{"formula": "Fe-Co-Ni compound Fe3Co2Ni", "sg": "P4/mmm, no. 123", "case": "ε_[001] = +3%, uniaxial", "xc": "PBE", "largest atomic spin magnetic moment [μB]": 2.707}
{"formula": "SrHfSi3O9", "sg": "P-6c2, no. 188", "xc": "PBEsol", "computed direct gap E_g,dir [eV]": 4.976}
{"formula": "iron gallium oxide (Fe3GaO6)", "sg": "R3, no. 146", "case": "ε_biax = -0.5% in the (0001) plane", "xc": "MACE-MPA-0 (machine-learned potential)", "average volume per atom [Å^3/atom]": 10.5}
{"formula": "Os2P2NCl", "sg": "Pc, no. 7", "case": "ε_[010] = -0.75%, uniaxial", "xc": "LDA", "average volume per atom [Å^3/atom]": 13.6}
{"formula": "TiAgAl2", "sg": "P4/mmm", "xc": "PBEsol", "average volume per atom [Å^3/atom]": 15.7}
{"formula": "strontium aluminum zirconium oxide (SrAl2ZrO6)", "sg": "I-42m, no. 121", "xc": "r2SCAN", "density [g/cm3]": 5.386, "mean nearest-neighbor separation [Å]": 1.978, "a [Å]": 5.204, "lattice constant c [Å]": 7.487, "average Zr-site bond length (4 nearest neighbors) [Å]": 2.128}
{"formula": "ordered Hf0.5Zr0.5O2", "sg": "P-4m2, no. 115", "xc": "PBE", "second-order elastic constant C11 [GPa]": 350.6, "second-order elastic constant C12 [GPa]": 220.6, "second-order elastic constant C13 [GPa]": 55.05, "second-order elastic constant C33 [GPa]": 264.1, "second-order elastic constant C44 [GPa]": -2.76}
{"formula": "barium titanium tin oxide (Ba2TiSnO6)", "sg": "P4/mmm, no. 123", "xc": "LDA", "remark": "doubtful", "reciprocal of the direction-averaged inverse hole effective mass [m0]": 1.125}
{"formula": "yttrium gallium nitride (Y3GaN4)", "sg": "P3m1, no. 156", "case": "under an applied pressure of 8 GPa", "xc": "PBE", "remark": "doubtful", "ε_s": 17.4}
{"formula": "ordered Hf0.5Zr0.5Se2", "sg": "Cmmm, no. 65", "xc": "PBE", "average volume per atom [Å^3/atom]": 26.8}
{"formula": "ordered Ga0.25Al0.75As", "sg": "Pmm2, no. 25", "xc": "optB88-vdW", "computed E_gap [eV]": 1.38, "experimental value": "Ga0.25Al0.75As (alloy, F-43m): band gap 2.0 eV (300 K, indirect, Schottky barrier photoresponse)"}
{"formula": "titanium palladium platinum germanide (Ti4PdPt3Ge4)", "sg": "P-43m, no. 215", "xc": "PBEsol", "computed E_gap [eV]": 0.87}
{"formula": "GaAlAsSb", "sg": "P3m1, no. 156", "xc": "PBE", "computed direct gap E_g,dir [eV]": 0.377}
{"formula": "calcium aluminum sulfide (CaAl2S4)", "sg": "Fd-3m, no. 227", "xc": "WC", "ΔH_f [eV per atom]": -1.32}
{"formula": "Sm-Gd compound SmGd", "sg": "P6_3/mmc, no. 194", "xc": "PBEsol", "net spin moment [μB per atom]": 7.01}
{"formula": "Ga3AlAs3Sb", "sg": "Pm, no. 6", "xc": "mBJ", "computed direct gap E_g,dir [eV]": 0.704}
{"formula": "barium mercury gallium oxide (Ba2HgGa2O6)", "sg": "R-3m, no. 166", "xc": "PBEsol", "m_e* [m0]": 0.21}
{"formula": "barium ruthenium tantalum oxide (Ba2RuTaO6)", "sg": "P4/mmm, no. 123", "case": "ε_biax = +3.6% in the (001) plane", "xc": "PBEsol", "a [Å]": 4.201, "lattice constant c [Å]": 7.915, "density [g/cm3]": 7.760, "mean nearest-neighbor separation [Å]": 2.180, "shortest O–X distance (X in the first shell) [Å]": 1.934, "distance from O to its farthest first-shell neighbor [Å]": 2.100}
{"formula": "bracewellite (HCrO2)", "xc": "HSE06", "largest atomic spin magnetic moment [μB]": 2.480}
{"formula": "Sn4C3Ge", "sg": "P6_3mc, no. 186", "xc": "PBEsol", "remark": "doubtful: it includes the strain energy of another functional's geometry", "ΔH_f [eV per atom]": 0.75}
{"formula": "YLuO3", "sg": "P3m1", "case": "+2.4% uniaxial strain along [0001], other dimensions held", "xc": "PBEsol", "remark": "doubtful", "E(ε) − E(0) [meV atom⁻¹]": 3.965}
{"formula": "Ce4AuAgCu2", "sg": "Pmmm", "xc": "PET-OMat-S (machine-learned potential)", "lowest q = 0 optical phonon frequency ν_opt (minus sign if imaginary) [cm^-1]": -27.96}
{"formula": "Cs2BaTiS4", "sg": "P-3m1", "xc": "PBEsol", "net spin moment [μB per atom]": 0.08}
{"formula": "ordered Sn0.5Si0.5O2", "sg": "P2, no. 3", "case": "ε_[100] = +3%, uniaxial", "xc": "rigid-ion Morse (force field)", "E(ε) − E(0) [meV atom⁻¹]": 2.487, "applied uniaxial stress (σ > 0 for tension) [GPa]": 1.863}
{"formula": "Sr2ScMnO5F", "sg": "Pmmm, no. 47", "case": "with the lattice vectors of Sr2GaMnO5F", "xc": "r2SCAN", "largest atomic spin magnetic moment [μB]": 2.712}
{"formula": "scandium platinum gallium antimonide (Sc2Pt8GaSb)", "sg": "R3m, no. 160", "case": "under an applied pressure of 3 GPa", "xc": "r2SCAN+rVV10", "density of states N(E) averaged over approximately E_F ± 0.4 eV [states/eV per atom]": 0.417}
{"formula": "Ag3I2Br", "sg": "P-6m2, no. 187", "xc": "PBE", "density [g/cm3]": 6.411, "mean nearest-neighbor separation [Å]": 3.020, "a [Å]": 4.303, "lattice constant c [Å]": 10.62, "average Ag-site bond length (first coordination sphere) [Å]": 3.069}
{"formula": "SnSSe", "sg": "C2/m, no. 12", "xc": "PBE+D3(BJ)", "computed E_gap [eV]": 0.70, "experimental value": "SnSSe (alloy, P-3m1): band gap 1.59 eV (nanostructure, diffuse reflectance)"}
{"formula": "yttrium ruthenium aluminum silicide (YRu3AlSi)", "sg": "P6_3/mmc, no. 194", "xc": "MACE-MPA-0 (machine-learned potential)", "isotropic shear modulus μ (Hill approximation) [GPa]": 52.70, "modulus of elasticity (Hill average) [GPa]": 142.4, "second-order elastic constant C11 [GPa]": 204.6, "second-order elastic constant C12 [GPa]": 109.8, "second-order elastic constant C13 [GPa]": 146.4, "second-order elastic constant C33 [GPa]": 242.6}
{"formula": "thallium selenide (TlSe)", "sg": "P6_3/mmc, no. 194", "case": "ε_biax = +1% in the (0001) plane, all other strains zero", "xc": "PET-OMAD-S (machine-learned potential)", "E(ε) − E(0) [meV atom⁻¹]": 1.580, "average in-plane normal stress (+ tensile, − compressive) [GPa]": 0.730}
{"formula": "rhodium platinum boride (Rh5PtB6)", "sg": "R32, no. 155", "case": "ε_biax = +1% in the (0001) plane", "xc": "PBEsol", "perpendicular strain ε_⊥ along the (0001) normal [%]": -1.529}
{"formula": "SnSi3", "sg": "R3m", "xc": "SevenNet-0 (machine-learned potential)", "average volume per atom [Å^3/atom]": 23.4}